Calculated properties

| formula | symmetry | system | experimental value | method | remark | result |
|---|---|---|---|---|---|---|
| NaCuO | I4/mmm | +2% biaxial strain in the (001) plane | - | PBE0 | - | theoretical bandgap energy 3.41 eV |
| B2 RhFe | Pm-3m | - | ordered moment 3 μB (CsCl structure, for Fe, neutron scattering) | DFT (PBE) | - | DOS near EF (about ±0.2 eV) 1.004 states/eV per atom; avg. Fermi velocity vF 3.038 10⁵ m/s; spin polarization near the Fermi level -74.38 %; max. atomic spin moment ms 3.176 Bohr magnetons |
| In₃GaP₂As₂ | Cm | biaxial ε∥ = +0.8%, (010) plane | - | DFT (PBE) | - | length of lattice vector a 14.07 Å; unit cell dimension b 4.184 Å; lattice parameter c 7.381 Å; D_calc 4.856 g/cm³; average nearest-neighbor distance 2.533 Å; smallest first-neighbour distance of arsenic 2.535 Å |
| HgGaSn₂O₆ | R3 | - | - | r2SCAN meta-GGA | - | DOS near EF (about ±0.2 eV) 0.108 states/eV per atom |
| AuAg2I3 | Cmcm | - | - | SevenNet-0 (machine-learned potential) | doubtful: it relaxed to a cell whose proportions differ from the given one's by over 8% | volume per atom 31.3 Å³/atom |
| Cd2SnGeO6 | R3 | +0.5% biaxial strain in the (0001) plane | - | PBE+D3+SOC | - | theoretical bandgap energy 0.46 eV |
| Hf₂CuAl | P3m1 | - | - | DFT (PBE) | - | D_calc 9.926 g/cm³; average nearest-neighbor distance 2.753 Å; length of lattice vector a 3.102 Å; lattice parameter c 8.986 Å; average distance from the Hf site to its 12 nearest neighbors 3.052 Å |
| WReS₃Te | P2₁/m | - | - | r²SCAN+rVV10 | without LO-TO splitting | highest optical phonon frequency at Γ 407 cm-1 |
| Si₂As₂O | Cmc2₁ | - | - | DFT (PBEsol) | - | effective mass of electrons 0.37 m₀ |
| CoCu₂Al | Immm | +1.5% (001) biaxial strain, out-of-plane dimension fixed | - | PET-OMat-S (machine-learned potential) | - | elastic strain energy 6.111 meV/atom; average in-plane stress (tensile positive) 5.215 GPa |
| Lu2YAlO6 | I4/m | on the lattice of Lu2ScAlO6 | - | DFT (PBEsol) | - | theoretical min. direct gap 3.383 eV |
| Ti₃Co₂Ni₂Si₅ | Pmm2 | biaxial ε∥ = +1%, (001) plane | - | WC | - | DOS near EF (about ±0.4 eV) 0.417 states/eV per atom |